1. Zr3Si3N8 (space group No. 146): revTPSS electron band mass 0.97 m0
2. Cu2ZnSnS4 (space group I-42m), -0.8% uniaxial strain along [001]: r2SCAN cell volume per atom 19.8 Å^3/atom; vs expt.: unstrained Cu2ZnSnS4 (I-4): volume = 20.02 Å³/atom (293 K, diffraction)
3. GeHf3O8 (space group Immm): PBEsol electron band mass 0.53 m0
4. NbMoSSe3 (space group No. 156): GFN1-xTB (tight binding) cell volume per atom 18.2 Å^3/atom
5. ordered W0.5Mo0.5S2 (space group No. 187), (0001) biaxial strain, ε∥ = +2.4%, ε⊥ = 0: GW (G0W0 from LDA) calculated energy band gap 1.03 eV; vs expt.: unstrained W0.5Mo0.5S2 (alloy, P63/mmc): band gap = 1.4 eV (photoluminescence at ambient conditions)
6. Sb2S3, sheet: HSE06 calculated energy band gap 1.20 eV
7. RuNiAl2 (space group No. 123), (001) biaxial strain, ε = -1%: PBEsol cell volume per atom 12.4 Å^3/atom
8. ordered Sn1.5Si1.5Ge2C (space group No. 25), (100) biaxial strain, ε∥ = +2%, ε⊥ = 0: r2SCAN average nearest-neighbor distance ⟨dNN⟩ 2.335 Å, minimum distance from Ge to its nearest neighbors 2.386 Å, longest Ge bond length in the first coordination shell 2.611 Å
9. ordered W0.25Mo0.75S1.5Se0.5 (space group No. 187), +2.25% axial strain in the [11-20] direction: PBE+D3(BJ) hole effective mass mh* harmonically averaged over directions 0.748 m0, E(ε) − E(0) 5.425 meV per atom, uniaxial stress (+ tensile, − compressive) 4.368 GPa
10. AsAl2B3N6 (space group Amm2): PBE+D3(BJ) cell volume per atom 11.0 Å^3/atom
11. B2 CoAl, +2% axial strain in the [111] direction: LDA (VWN) calculated energy band gap 0.00 eV; vs expt.: unstrained CoAl (Pm-3m): band gap = 0 eV (metallic, no gap)
12. InAlPSb (space group R3m): PBE density of states N(E) averaged over approximately EF ± 0.2 eV 0.067 states/eV per atom
13. ordered Ta0.5Nb0.5N (space group No. 187), (0001) biaxial strain, ε = -1.5%: rev-vdW-DF2 calculated energy band gap 0.00 eV
14. Cu3V2Sb4 (space group P63/mmc), -2.25% uniaxial strain along [1-100]: PBEsol cell volume per atom 17.8 Å^3/atom
15. GaAl2AsSb2 (space group No. 6): PBE formation energy -0.23 eV/atom
16. Ta2O5 (space group No. 65): PBE (remark: doubtful) electron band mass 0.41 m0
17. Fe2AlO4 spinel (space group No. 227): PBEsol cell parameter a 8.259 Å, mass density 4.779 g cm⁻³, average nearest-neighbor distance ⟨dNN⟩ 1.869 Å; vs expt.: a = 8.31 Å (powder XRD)
18. CsBr (space group No. 221), keeping the CsI lattice: MS2 (remark: doubtful) hole effective mass mh* harmonically averaged over directions 1.870 m0
19. Ti3MoN2 (space group No. 44), (100) biaxial strain, ε∥ = -3%, ε⊥ = 0: PBEsol (remark: doubtful: the average over energy may be far from the value at the Fermi level itself, and can even change the other way) density of states N(E) averaged over approximately EF ± 0.2 eV 0.640 states/eV per atom
20. ordered Ga0.5Al0.5N (space group No. 156), P3m1-type order, 38% pairs of dissimilar atoms: PET-OMAD-S (machine-learned potential) formation energy -1.05 eV/atom
21. KLaHfNbO6 (space group No. 216), at p = 3 GPa: PBEsol cell volume per atom 13.1 Å^3/atom
22. YLuTa2O8 (space group No. 5), (001) biaxial strain, ε = +1.2%: r2SCAN hole effective mass mh* harmonically averaged over directions 1.854 m0, E(ε) − E(0) 2.332 meV per atom, ⟨σ∥⟩ (tension positive) 2.875 GPa
23. CdCrSSe (space group No. 160): AM05 magnetic moment per atom 0.00 Bohr magnetons per atom
24. cubic SrTiO3, (001) biaxial strain, ε∥ = +2%, ε⊥ = 0: PBE electron band mass 0.61 m0; vs expt.: SrTiO3 (Pm-3m): electron mass = 1.5 mₑ (a cyclotron mass, at a low temperature, by quantum oscillations, on electron-doped single crystals)
25. VSnAs2Cl2 (space group P2/m): HSEsol calculated energy band gap 0.00 eV
26. 211 MAX phase Nb2AlC: PET-OMat-S (machine-learned potential) formation energy -0.53 eV/atom
27. Ru2B3 (space group P63/mmc): LDA calculated energy band gap 0.00 eV
28. Cs2CuBiF6 (space group No. 123): PBEsol cell parameter a 4.461 Å, unit cell dimension c 10.03 Å, mass density 5.428 g cm⁻³, average nearest-neighbor distance ⟨dNN⟩ 2.374 Å
29. ordered NaTa0.5Nb0.5O3 (space group No. 6): PBEsol cell parameter a 3.949 Å, length of lattice vector b 7.842 Å, unit cell dimension c 3.960 Å, mass density 5.629 g cm⁻³, average nearest-neighbor distance ⟨dNN⟩ 2.036 Å, angle between the a and c axes of the conventional cell 90.32 degrees
30. CsCu4Se3 (space group P4/mmm): PBE density of states N(E) averaged over approximately EF ± 0.2 eV 0.482 states/eV per atom
31. ordered Ga0.125Al0.875N (space group No. 156), at p = 4.5 GPa: PET-OMat-S+D3(BJ) (machine-learned potential) cell volume per atom 10.3 Å^3/atom
32. ordered AlP0.5As0.25Sb0.25 (space group No. 25), +1% axial strain in the [010] direction: PBE+D3 E(ε) − E(0) 0.781 meV per atom, uniaxial stress (+ tensile, − compressive) 1.070 GPa